DFT results

Q: What does HSE06 hybrid DFT give for BeSnAsP (space group Cc)?
A: The calculated band gap is 1.39 eV.

Q: What does HSE06 hybrid DFT give for K2NiF4-type Ba₂SnO₄?
A: The calculated band gap is 4.45 eV.

Task: estimate the HSE06 hybrid DFT result for Ga₅As₃Te₃ (space group Pmm2).
Answer: calculated band gap 0.36 eV

Q: What does r2SCAN meta-GGA give for ordered Mg₀.₈Zn₀.₂O (space group I4/m)?
A: The calculated band gap is 4.13 eV.

Q: What does HSE06+D3 give for Sb₂Se₂S (space group R3̄m)?
A: The calculated band gap is 0.00 eV.
Measurements on Sb2Se2S (alloy, Pnma) find a band gap of 1.25 eV (nanostructure, optical absorption).

Task: estimate the an optimally tuned hybrid with spin-orbit coupling result for LuAuO₂ (space group R3̄m).
Answer: calculated band gap 3.79 eV

Q: What does DD-r²SCANH with spin-orbit coupling give for Ga3AlP4 (space group I-42m)?
A: The calculated band gap is 2.40 eV.

Task: estimate the DD-r²SCANH with spin-orbit coupling result for ordered Mg₀.₂Zn₀.₈O (space group P3m1).
Answer: calculated band gap 3.74 eV
Experiment gives Mg0.2Zn0.8O (wurtzite, P63mc) a band gap of 3.58 eV (film, 300 K, UV-Vis transmittance and reflectance).

Q: What does r2SCAN meta-GGA give for SrLu₂O₄ (space group Pnma)?
A: The calculated band gap is 4.09 eV.

Task: estimate the r²SCAN+rVV10 result for stannite-type CuZn₂InSe₄.
Answer: calculated band gap 0.72 eV

Task: estimate the r2SCAN meta-GGA result for Sr₂AuSb (space group Fm3̄m).
Answer: calculated band gap 0.85 eV

Task: estimate the r2SCAN meta-GGA result for Nd₂Mn₃CuGe₄ (space group P4̄m2) (remark: 4f levels left out).
Answer: calculated band gap 0.00 eV

Task: estimate the r²SCANh result for BaTaO3 (space group Pm-3m).
Answer: calculated band gap 0.00 eV

Q: What does HSEsol give for Y₂Ge₂O₇ (space group P4₁2₁2)?
A: The calculated band gap is 5.91 eV.

Q: What does HSE06 hybrid DFT give for Zn2PbSiAs4 (space group I-4)?
A: The calculated band gap is 0.65 eV.

Task: estimate the r2SCAN meta-GGA result for Y₃Co₂Ge₇ (space group Cmmm).
Answer: calculated band gap 0.00 eV

Task: estimate the HSE06 hybrid DFT result for Zn₂Al₂S₅ (space group P2₁).
Answer: calculated band gap 4.30 eV

Q: What does r2SCAN meta-GGA give for AgCuHgSiS₄ (space group I4̄)?
A: The calculated band gap is 0.62 eV.

Task: estimate the HSE06 hybrid DFT result for Na₂U₂O₇ (space group C2/m).
Answer: calculated band gap 3.63 eV

Q: What does HSE06 hybrid DFT give for MgCd₂Te₃ (space group Cc)?
A: The calculated band gap is 2.13 eV.

Q: What does HSE06 hybrid DFT give for RbAg₂AsO₄ (space group I4̄2m)?
A: The calculated band gap is 2.07 eV.

Task: estimate the HSE06 hybrid DFT result for MgV₄O₁₀ (space group Amm2).
Answer: calculated band gap 1.90 eV

Q: What does HSE06 hybrid DFT give for Mn₂CrO₄ (space group C2/c)?
A: The calculated band gap is 2.65 eV.

Task: estimate the DD-r²SCANH with spin-orbit coupling result for Mg₂Cd₂TeSe₃ (space group C2).
Answer: calculated band gap 2.83 eV